Computed values

According to r2SCAN+rVV10, Ba2Sc2Bi2S in I4/mmm has an average Bader volume per Ba atom of 32.2 Å^3, an average Bader volume per Sc atom of 13.0 Å^3, an average Bader volume per Bi atom of 51.4 Å^3 and an average Bader volume per S atom of 25.3 Å^3.

According to r2SCAN+rVV10, CdCl$_9$Cs$_3$Mg$_2$ in P$\bar{3}$m1 has a mean Bader charge on cesium atoms of 0.87 e, a mean Bader charge on magnesium atoms of 1.75 e, a mean Bader charge on cadmium atoms of 1.25 e and a mean Bader charge on chlorine atoms of -0.82 e.

According to r2SCAN+U, Rb$_2$Co(SO$_4$)$_2$·6H$_2$O in P2$_1$/c has a Rb 4p PDOS per atom integrated over occupied states of 6.0, a Rb 4p-band center vs. VBM (occupied states) of -8.96 eV, a Co 3d PDOS per atom integrated over occupied states of 7.2, a Co 3d-band center vs. VBM (occupied states) of -1.93 eV, a H 1s PDOS per atom integrated over occupied states of 0.4 and a H 1s-band center vs. VBM (occupied states) of -7.60 eV.

At the DFT-r2SCAN level, the sodium cobalt sulfide Na2CoS2 in Ibam shows a ΔE to next VB (same spin) of 0.17 eV.

At the DFT-r2SCAN level, Sc2Au3In in P-3m1 shows a reflectance at a wavelength of 450 nm of 46 %, a reflectance at a wavelength of 550 nm of 48 %, a reflectance at a wavelength of 633 nm of 56 % and a reflectance at a wavelength of 650 nm of 58 %.

According to DFT-HSE06, Bi$_2$CaO$_9$P$_2$ in Pnma has a computed E$_g$ (direct) of 3.91 eV, a computed E$_g$ (with SOC) of 3.36 eV and a computed E$_g$^dir (with SOC) of 3.39 eV.

At the DFT-r2SCAN level, Mg$_2$SeTe in P4/mmm shows a Pugh ratio (K/G) of 1.47, a speed of sound (longitudinal) of 4.90 km/s, a transverse sound velocity of 2.93 km/s, a v$_m$ of 3.24 km/s, a Debye temperature θ$_D$ of 337 K and an amorphous limit of the lattice thermal conductivity of 0.73 W/(m K).

According to DFT-r2SCAN, La4GeSi3 in Pmm2 has a Fermi-level DOS projected onto La 5d orbitals (per eV per La atom) of 0.63, a Fermi-level DOS projected onto La 4f orbitals (per eV per La atom) of 0.075, a Fermi-level DOS projected onto Ge 4s orbitals (per eV per Ge atom) of 0.019, a Fermi-level DOS projected onto Ge 4p orbitals (per eV per Ge atom) of 0.15 and a Fermi-level DOS projected onto Si 3p orbitals (per eV per Si atom) of 0.16.

According to DFT-r2SCAN, MnRhRuSb in F$\bar{4}$3m has a magnetisation μ$_{0M}$ of 0.96 T and a degree of spin polarisation at the Fermi energy of 94 %.

At the DFT-r2SCAN level, CrPt$_6$Sb in P4/mmm shows a first-neighbor distance r(Cr–Pt) of 2.77 angstrom, a shortest Pt–Pt bond length of 2.77 angstrom and a first-neighbor distance r(Pt–Sb) of 2.80 angstrom.

According to r2SCAN + spin-orbit coupling, LiBaClF2 in Cmcm has a spin-splitting energy ΔE (VB) of 0.00 meV, a spin-splitting parameter α of the valence band of 0.00 eV Å, a conduction-electron spin splitting of 0.00 meV and a conduction-band spin-splitting coefficient α of 0.00 eV Å.

At the DFT-r2SCAN level, CoInLa$_3$ in C2/m shows an In 5s PDOS per atom integrated over occupied states of 1.2, an occupied In 5s band centre relative to E$_F$ of -5.36 eV, an In 5p PDOS per atom integrated over occupied states of 2.1 and an occupied In 5p band centre relative to E$_F$ of -1.42 eV.

According to r2SCAN+rVV10, BiLa$_5$Sb$_4$ in R$\bar{3}$m has a computed E$_g$ (with SOC) of 0.00 eV.

At the DFT-r2SCAN level, Ba3YMg4 in P4/mmm shows a lightness in the CIE L*a*b* color space of 75, a redness (a*) of 1, a CIELAB b* of -4 and a colour coordinate C* (CIELAB) of 4.

At the DFT-r2SCAN level, Cu$_4$La$_3$P$_4$ in Immm shows a Fermi-level DOS projected onto La 5d orbitals (per eV per La atom) of 0.90, a Fermi-level DOS projected onto La 4f orbitals (per eV per La atom) of 0.096, a Fermi-level DOS projected onto Cu 3d orbitals (per eV per Cu atom) of 0.091 and a Fermi-level DOS projected onto P 3p orbitals (per eV per P atom) of 0.18.

At the r2SCAN shifted to the HSE06 gap level, AgAlSe$_4$Sn in Imma shows a refractive index for 589 nm light polarised parallel to the a-axis of 2.84, a refractive index for 589 nm light polarised parallel to the b-axis of 3.07 and a n (E ∥ c, λ = 589 nm) of 3.00.

According to r2SCAN+rVV10, GaInTe in P3m1 has a λ at the reflectance dip of 530 nm and a reflectance at the dip of 68 %.

At the r2SCAN+rVV10 level, C4H10Cl4HfSe2 in P21 shows a splitting of the top two valence bands of 0.13 eV.

At the r2SCAN+rVV10 level, AlCsPbTe$_3$ in Cmcm shows a first-neighbor distance r(Al–Te) of 2.59 angstrom, a first-neighbor distance r(Pb–Te) of 3.17 angstrom and a first-neighbor distance r(Cs–Te) of 3.85 angstrom.

According to r2SCAN+rVV10, Pu$_2$Rb$_2$Se$_6$Zr in C2/m has an n-type DOS effective mass of 3.2 mₑ, a CB effective density of states at 300 K of 1.4e+20 cm^-3, a separation between the lowest conduction band and the next one of the same spin of 0.02 eV, a spin splitting between the conduction band edges of 0.47 eV, a m$_h$ of 0.63 mₑ and a valence-band density-of-states effective mass of 0.79 mₑ.

According to DFT-r2SCAN, Cu$_3$Ge$_4$SnSr$_2$ in P$\bar{4}$m2 has a mean Bader charge on strontium atoms of 1.38 e, a mean Bader charge on copper atoms of -0.22 e, a mean Bader charge on tin atoms of 0.13 e and a mean Bader charge on germanium atoms of -0.55 e.

According to DFT-r2SCAN, Y8MnIn3 in P63mc has a formation enthalpy of -0.4 eV atom⁻¹.

At the r2SCAN+U level, F$_{12}$Li$_3$Na$_3$V$_2$ in R$\bar{3}$c shows a volume per atom of 12 Å^3/atom. Measurements on F12Li3Na3V2 (Ia-3d) find a volume of 11.94 Å³/atom (diffraction).

According to r2SCAN+U, the magnesium iron neptunium oxide MgFeNpO6 in P-31c has an unsigned on-site spin magnetic moment (Fe, w/ SOC) of 4.04 Bohr magnetons.

According to DFT-r2SCAN, EuRu$_2$Si$_2$ in I4/mmm has a mean Bader charge on europium atoms of 1.43 e, a mean Bader charge on ruthenium atoms of -1.01 e and a mean Bader charge on silicon atoms of 0.30 e.

According to r2SCAN+rVV10 shifted to the HSE06 gap, C15H11ClO2 in P21 has a long-wavelength limit of the optical refractive index n$_∞$ of 1.78, a high-frequency dielectric constant ε$_∞$ of 3.18, a refractive index n (λ = 589 nm) of 1.83, a long-wavelength refractive-index anisotropy of 0.063, a birefringence value (Δn) at λ = 589 nm of 0.070 and a constringence of 25.

According to DFT-r2SCAN, Pd6CuIn5 in Immm has a reflectance at a wavelength of 450 nm of 38 %, a reflectance at a wavelength of 550 nm of 44 %, a reflectance at a wavelength of 633 nm of 65 % and a reflectance at a wavelength of 650 nm of 69 %.

At the DFT-r2SCAN level, Na$_2$O$_5$Te$_2$ in C2/c shows an average Bader volume per Na atom of 8.6 Å^3, an average Bader volume per Te atom of 19.1 Å^3 and an average Bader volume per O atom of 16.3 Å^3.

According to r2SCAN+rVV10, Br$_4$PdRbTl in Pmmm has an elastic tensor component C$_{44}$ of 6.7 GPa, an elastic tensor component C$_{55}$ of 9.6 GPa and an elastic tensor component C$_{66}$ of 9.1 GPa.

According to DFT-r2SCAN, Ni5Cu6Zn in Cmmm has a first-neighbor distance r(Ni–Cu) of 2.41 angstrom and a first-neighbor distance r(Cu–Zn) of 2.45 angstrom.

At the DFT-r2SCAN level, Al$_3$Ir$_2$La$_2$ in C2/m shows an average Bader volume per La atom of 22.9 Å^3, an average Bader volume per Ir atom of 33.5 Å^3 and an average Bader volume per Al atom of 11.3 Å^3.

At the r2SCAN+U+rVV10 level, Cs2MnI6 in Fm-3m shows a magnetic moment of 0.3 Bohr magnetons per atom.